Computed values

With DFT (r2SCAN), we obtain for NaZn4P3 [R-3m] a maximum eigenvalue of the hole effective-mass tensor of 2.43 m_e, a separation ΔE between the top valence band and the next lower band at the hole band edge of 0.00 eV, a minimum interband spacing to the next-higher band over near-edge electron states of 0.93 eV, a smallest energy separation to the next band among states near the valence band maximum of 0.00 eV and a complexity factor N$_{v}$*K* for electrons of 12.2. With DFT (r2SCAN), we obtain for Ba$_{2}$ZnSe$_{3}$ [Pnma, no. 62] a formation enthalpy of -1.9 eV/atom. Calculations on CsLiZrS$_{3}$ [Cmcm, no. 63] with hybrid DFT (HSE06) yield a calculated band gap E$_{g}$ of 2.2 eV. With DFT-PBEsol, we obtain for MoGeSi [P4/nmm] a ρ(300 K) of 15 μΩ·cm. Calculations on LiLuTl2 [P4/mmm] with PBEsol with the coupling to phonons yield an electronic heat capacity coefficient γ$_{el}$ of 4.73 mJ/(mol K²). With an independent-particle absorption spectrum (r2SCAN+rVV10, shifted to HSE06's gap), we obtain for KB$_{5}$C [Pnma, no. 62] an ε$_{∞}$ (IPA) of 5.95, a Δn(ω→0) in the IPA of 0.038, a static refractive index in the independent-particle approximation of 2.44, a polarization-dependent absorption edge shift of 1.26 eV and a calculated energy of the absorption threshold above the fundamental gap of 1.48 eV. Calculations on Sr$_{2}$Ga$_{3}$SnH$_{3}$ [P3m1, no. 156] with r2SCAN+rVV10 yield a calculated min. direct gap of 0.30 eV. With r2SCAN+rVV10, we obtain for LiCrS2 [I41/amd] a maximum local magnetic moment of 2.73 μ_B, a saturation magnetization of 0.00 T and a magnetic energy difference ΔE = E$_{other}$ − E$_{FM}$ (lowest-energy other order) of -13 meV per magnetic atom. Measurements on LiCrS2 (P-3m1) find an ordered moment of 2.26 μB (powder, for Cr, neutron diffraction). With r2SCAN+rVV10, we obtain for Al(N$_{3}$)Cl$_{2}$ [C2/m, no. 12] a formation enthalpy of -0.7 eV/atom. Calculations on Cd$_{3}$Zn$_{2}$(PO$_{4}$)$_{2}$ [P2$_{1}$/c, no. 14] with hybrid DFT (HSE06) yield a calculated min. direct gap of 2.26 eV. With DFT (r2SCAN), we obtain for Zr$_{2}$CO [R-3m, no. 166] a r2SCAN electron-phonon resistivity at 300 K in the lowest-resistivity direction of 13.00 μΩ·cm, a resistivity anisotropy ρ$_{max}$/ρ$_{min}$ (r2SCAN) of 3.35, an electrical resistivity due to phonon scattering at 77 K, calculated with Ziman's formula and the r2SCAN functional of 1.43 μΩ·cm, a temperature coefficient of the phonon-limited resistivity at 300 K in r2SCAN of 0.424 % per K, a r2SCAN Drude scattering time τ at 300 K of 8.4 fs and a ħω_p (r²SCAN) of 5.85 eV. With DFT (r2SCAN), we obtain for Sr$_{2}$CdUO$_{6}$ [P2$_{1}$/c, no. 14] a formation enthalpy of -3.0 eV/atom. With DFT (r2SCAN), we obtain for Na₃LuSb₂F₁₂ [P3] a formation enthalpy of -3.1 eV/atom. With DFT (r2SCAN), we obtain for MgB$_{2}$O$_{4}$ [P2$_{1}$/c, no. 14] a net magnetic moment μ of 0.0 μB/atom. With DFT (r2SCAN), we obtain for AcThSnI [R3m, no. 160] a formation enthalpy of -0.8 eV/atom. With vdW-DF3-opt2, we obtain for TiS$_{2}$ [R-3m, no. 166] a net magnetic moment μ of 0.0 μB/atom. Calculations on Rb₃TbF₆ [P2₁/c] with DFT (r2SCAN) (remark: 4f moments left out) yield a net magnetic moment μ of 0.0 μB/atom. Calculations on Ge2ICl3 [Cm] with r2SCAN+rVV10 with independent particles and HSE06's gap yield an ε$_{∞}$ (IPA) of 4.61, a polarization-dependent absorption edge shift of 1.48 eV and a maximum theoretical power conversion efficiency (PCE) of a solar absorber layer 500 nm thick of 28.6 %. With DFT (r2SCAN), we obtain for RbSe [P63/m] a net magnetic moment μ of 0.0 μB/atom. Calculations on BaGe$_{3}$ [P6$_{3}$/mmc, no. 194] (compare: mixture) with DFT-PBEsol yield a volume calculated with the PBEsol functional of 24.59 A^3/atom and an energy of formation ΔE$_{f}$ (GGA-PBEsol) of -0.436 eV/atom. With r2SCAN+rVV10, we obtain for Rb$_{3}$InGaP$_{3}$ [P-6, no. 174] a calculated min. direct gap of 0.78 eV. With r2SCAN, static, by perturbation theory, we obtain for VMoO$_{5}$(OH) [P1, no. 1] a zero-frequency second-order non-linear optical coefficient d of the powder of 38.64 pm/V and a maximum static nonlinear optical coefficient d over all directions for parallel polarisations of 77.24 pm/V. Calculations on Rb$_{2}$CuRhF$_{6}$ [Fm-3m, no. 225] with hybrid DFT (HSE06) yield a calculated min. direct gap of 1.89 eV. Calculations on Tl$_{3}$AsS$_{3}$ [R3m, no. 160] with r2SCAN+rVV10 yield an atomic volume of 26 A^3/atom. As measured, it has a volume of 26.41 Å³/atom (diffraction). Calculations on TiNbS2 [P-6m2] with DFT (r2SCAN) yield a r2SCAN resistivity of a square wire of width 8 nm at 300 K of 23.9 μΩ·cm. Calculations on chalcopyrite AgAlS$_{2}$ with r2SCAN with independent particles and HSE06's gap yield an ε$_{∞}$ (IPA) of 5.13, a reciprocal dispersive power of 18.5, a polarization-dependent absorption edge shift of 0.27 eV, a maximum theoretical power conversion efficiency (PCE) of a solar absorber layer 500 nm thick of 2.2 % and an optical absorption coefficient α at 589 nm of 0.00 per μm. Calculations on Zr3IrPt2Ga3 [P-62m] with DFT (r2SCAN) yield a calculated density of 11.25 g/cc, an E$_{coh}$ per atom of 5.92 eV/atom and a density of states at the Fermi level of 0.444 per eV per atom. With DFT (r2SCAN), we obtain for Lu$_{2}$O(CO$_{3}$)$_{2}$ [P4$_{2}$/m, no. 84] an optical dielectric constant of 2.65, a lowest optical phonon frequency ω$_{opt}$(Γ) of 28 1/cm and a highest optical phonon frequency for q → 0 including the nonanalytic term of 1682 1/cm. With DFT (r2SCAN), we obtain for K$_{2}$LiVO$_{4}$ [C2/m, no. 12] a net magnetic moment μ of 0.0 μB/atom. With r2SCAN+rVV10, we obtain for YGeI [P-3m1, no. 164] a calculated density of 5.43 g/cc, a formation energy with respect to competing phases of 85 meV per atom, an E$_{coh}$ per atom of 4.41 eV/atom and a density of states at the Fermi level of 0.33 per eV per atom. Calculations on HfSiTe4 [C2/m] with r2SCAN+rVV10 yield an atomic volume of 32 A^3/atom. With r2SCAN+rVV10, we obtain for Tl2PbHfS4 [C2/c] a net magnetic moment μ of 0.0 μB/atom.